DFT results

With rSCAN, we obtain for the (001) surface of MnGe [P213] (4.7 Å film) a net magnetization of 1.45 μ_B/atom.
Calculations on Fe3Co2 [R-3m] with BLYP yield a net magnetization of 2.25 μ_B/atom.
Calculations on CuCrS2 [R3m] with PBE yield a net magnetization of 0.75 μ_B/atom.
With PBE+U, we obtain for the (100) face of Co1 Mg1 O2 [Pmn2$_1$] (4.9 Å film) (remark: not the ground state) a net magnetization of 0.75 μ_B/atom.
With PBE, we obtain for the (010) face of Al3 Co1 Ni2 [Cmmm] (18.4 Å film) a net magnetization of 0.02 μ_B/atom.
Calculations on holmium bismuthide [Fm$\bar{3}$m] with WC yield a net magnetization of 1.86 μ_B/atom.
Calculations on Cr1 Ta1 Te4 [Pmn2$_1$] with rev-vdW-DF2 yield a net magnetization of 0.46 μ_B/atom.
Calculations on the (001) face of Co1 Fe2 Pt1 [Cmcm] (8.1 Å film) with WC yield a net magnetization of 1.98 μ_B/atom.
With PBE, we obtain for the (001) face of monoclinic Cr$_3$Se$_4$ [C2/m] (5.7 Å film) a net magnetization of 0.22 μ_B/atom.
Calculations on bcc Fe [Im-3m] with r²SCAN yield a net magnetization of 2.56 μ_B/atom. Measurements on it find a saturation moment per atom of 2.2 μB (bcc).
With r²SCAN, we obtain for zircon-type gadolinium vanadate a net magnetization of 1.17 μ_B/atom.
Calculations on Al1 As1 Bi1 Fe1 O6 [R3] with PBE yield a net magnetization of 0.50 μ_B/atom.
With PBE0, we obtain for F1 Fe1 O4 S1 [C2/c] (remark: not the ground state) a net magnetization of 0.71 μ_B/atom.
Calculations on the (010) face of Cr1 N3 Ti1 Zr1 [Imm2] (6.6 Å film) with PBE yield a net magnetization of 0.39 μ_B/atom.
Calculations on a (110) film of Ni1 Pt1 (about 8 Å thick ({100} on the underlying cubic axes), with Cu for the outermost Pt) with LDA yield a net magnetization of 0.38 μ_B/atom.
With LDA, we obtain for the (100) face of As1 La1 Mn1 [P4/nmm] (10.0 Å film) a net magnetization of 0.53 μ_B/atom.
With PBE, we obtain for the (110) face of Co1 Fe1 Ni2 [Pmmm] (6.0 Å film) a net magnetization of 1.43 μ_B/atom.
With PBEsol, we obtain for the (001) face of Cu1 Ni1 [P4/nmm] (7.0 Å film) a net magnetization of 0.21 μ_B/atom.
With PBE, we obtain for the (010) surface of VGeSn [Fdd2] (4.5 Å film) a net magnetization of 0.00 μ_B/atom.
With r²SCAN, we obtain for FePtPd2Ni2 [C2] a net magnetization of 0.96 μ_B/atom.
Calculations on the (001) face of Ga1 S8 V4 [F$\bar{4}$3m] (9.8 Å film) with PBE yield a net magnetization of 0.38 μ_B/atom.
With PBE, we obtain for the (110) surface of Mn3Zn2Al [P4/mmm] (5.8 Å film) a net magnetization of 1.57 μ_B/atom.
Calculations on the (10$\bar{1}$0) face of cobalt aluminide [P6$_3$/mmc] (7.0 Å film) with PBE (remark: doubtful: the cells may differ in a second way, such as a distortion that only some of them made, so their differences needn't come from the stated change) yield a net magnetization of 0.26 μ_B/atom.
With PBE, we obtain for alpha′-CoFe a net magnetization of 2.29 μ_B/atom. Measurements on CoFe (Pm-3m) find a saturation moment per atom of 2.4 μB (nearly complete atomic order).